DFT results

Within PBE+D3(BJ), PtTaS4 (P2/m, monoclinic) (at p = 1.5 GPa) is found to have a cell volume per atom of 18.4 Å^3/atom.
VTaSe5 (I4mm, tetragonal) (at p = 1 GPa) was studied in DFT-PBEsol, where its cell volume per atom equals 35.5 Å^3/atom.
cubic zinc selenide was studied in DFT (LDA), where its cell volume per atom equals 21.8 Å^3/atom. Experimentally, ZnSe (F-43m) has a volume of 22.76 Å³/atom (diffraction).
WTa2N3 (P-62m, hexagonal) was studied in DFT-PBE, where its cell volume per atom equals 11.2 Å^3/atom.
SnCsClI2 (P4/mmm, tetragonal) (at p = 4 GPa) was studied in MACE-MPA-0 (machine-learned potential), where its cell volume per atom equals 38.0 Å^3/atom.
CsCl-type RhMn was studied in MACE-MPA-0 (machine-learned potential), where its cell volume per atom equals 14.2 Å^3/atom. Experiment gives it a volume of 14.10 Å³/atom (diffraction).
ZrHf3CN3 (Amm2, orthorhombic) was studied in PET-OMAD-S (machine-learned potential), where its cell volume per atom equals 11.7 Å^3/atom.
Within DFT-PBEsol, TiCa2GeN4 (I-4, tetragonal) (uniaxially strained by -1% along [100]) is found to have a cell volume per atom of 13.5 Å^3/atom.